| Formula | Symmetry | Functional | Remark | Volume per atom [Å3/atom] | measured |
|---|---|---|---|---|---|
| TiPd5Cu2 | I4/mmm | GGA-PBEsol | - | 13.8 | - |
| 1T-platinum(IV) sulfide | - | DFT-LDA | doubtful: it relaxed to a cell whose proportions differ from the given one's by over 8% | 16.4 | volume = 18.26 Å³/atom (diffraction) |
| TiAl2Cu2 | R-3m | GGA-PBEsol | - | 13.9 | - |
| MgZn3Bi2Sb2N8 | P1 | r2SCAN meta-GGA | - | 14.7 | - |
| Mo2WPt6Cu3 | Cmmm | MACE-MPA-0 (machine-learned potential) | - | 14.9 | - |
| Zr2WTiTe8 | C2/m | rVV10 | - | 28.9 | - |
| Ir2Co4Ni | Imm2 | r2SCAN meta-GGA | - | 12.1 | - |
| Ag2AlBS4 | C2 | r2SCAN meta-GGA | - | 18.6 | - |
| Ag6Al | C2/m | MACE-MPA-0 (machine-learned potential) | - | 17.6 | - |
| Ag3BiO4 | P-43n | r2SCAN meta-GGA | - | 14.4 | - |
| LaPt4 | I4/mmm | HSE06 hybrid DFT | - | 19.0 | - |
| Lu2Pt | Pnma | CHGNet 0.3.0 (machine-learned potential) | doubtful: it relaxed to a cell whose proportions differ from the given one's by over 8% | 23.4 | - |
| CaScSb | I4/mmm | GGA-PBEsol | - | 26.6 | - |
| Zr4OsRu3Fe4Sn4 | P-43m | HISS | - | 15.6 | - |
| Y2CuO4 | I4/mmm | GGA-PBEsol | - | 12.1 | - |
| MgHg4Te5 | R3m | r2SCAN meta-GGA | - | 35.2 | - |